Compound  Space group  Theory  Bulk modulus [GPa]  experiment
orthorhombic Mn2CoGe (manganese cobalt germanide)  Imm2  r²SCAN  115  -
rhombohedral PaV3O6 (protactinium vanadium oxide)  R3  r2SCAN+U  165  -
rhombohedral Pr6MoO12 (praseodymium molybdenum oxide)  R-3  r²SCAN  136  -
CsCuZrSe3  Cmcm  r²SCAN  36  -
FeVO4·H2O  P-1  r2SCAN+U  64  -
rhombohedral FeF3  R-3c  r2SCAN+rVV10  32  bulk modulus = 12 GPa (powder, high-pressure energy-dispersive X-ray diffraction)
cubic Hf3Ga2N (hafnium gallium nitride)  P4132  r²SCAN  161  -
AuCu3-type YIn3  Pm-3m  r²SCAN  61  -
rhombohedral MgGa2Se2S2  R-3m  r2SCAN+rVV10  39  -
monoclinic CrNbO4 (chromium niobium oxide)  C2/m  r2SCAN+U  179  CrNbO4 (alloy, P42/mnm): bulk modulus = 180 GPa
hexagonal Zr2BSb  P63/mmc  r²SCAN  125  -
tetragonal Th2TlH4 (thorium thallium hydride)  I4/mcm  r2SCAN+rVV10  104  -
NiRu3  P63/mmc  r²SCAN  311  -
trigonal CsKAg2Te2 (cesium potassium silver telluride)  P-3m1  r2SCAN+rVV10  28  -
orthorhombic MgFeGeO4  Pnma  r2SCAN+U  128  -
Al6C3N2  R-3m  r2SCAN+rVV10  179  -